1. monoclinic BeO₇Pb₂Si₂ (space group C2/c): r2SCAN (remark: without LO-TO splitting) maximum zone-center phonon frequency (no LO-TO splitting) 990 cm^-1
2. orthorhombic O₅Sc₂Ti (space group Cmc2₁): r2SCAN (remark: without LO-TO splitting) maximum zone-center phonon frequency (no LO-TO splitting) 746 cm^-1
3. monoclinic O₆Sb₂W (space group P2₁/c): r2SCAN (remark: without LO-TO splitting) maximum zone-center phonon frequency (no LO-TO splitting) 984 cm^-1; vs observed: O6Sb2W (P-1): highest zone-centre phonon 884 cm⁻¹ (nanostructure, 295 K, Raman)
4. monoclinic AsBaO₆V (space group P2₁/c): r2SCAN (remark: without LO-TO splitting) maximum zone-center phonon frequency (no LO-TO splitting) 973 cm^-1
5. tetragonal La₂MoO₆ (space group I4₁/acd): r2SCAN+U (remark: without LO-TO splitting) maximum zone-center phonon frequency (no LO-TO splitting) 917 cm^-1
6. monoclinic O₇Sb₂Zr₂ (space group C2/c): r2SCAN (remark: without LO-TO splitting) maximum zone-center phonon frequency (no LO-TO splitting) 722 cm^-1
7. rhombohedral GaInO₃ (space group R3c): r2SCAN (remark: without LO-TO splitting) maximum zone-center phonon frequency (no LO-TO splitting) 657 cm^-1
8. orthorhombic Al₂O₄Pb (space group Cmcm): r2SCAN (remark: without LO-TO splitting) maximum zone-center phonon frequency (no LO-TO splitting) 940 cm^-1